Simulation summary

compound	space group	experimental value	theory	calculated band gap Eg [eV]
K2CN2	C2/m	-	HSE06	4.74
Hf₆RuGa₂	P6̄2m	-	r²SCAN	0.00
MnFe₂	Cmcm	-	r²SCAN	0.00
BiScO3	R3c	-	HSE06	4.24
YZnPO	R-3m	-	HSE06	2.04
SbI	C2/m	-	HSE06	1.34
YZr₃N₄	Pm3̄m	-	r²SCAN	0.00
β-SbO₂	C2/c	SbO2 (Pna21): band gap = 3.26 eV (powder, UV-vis absorption at room temperature)	HSE06	3.51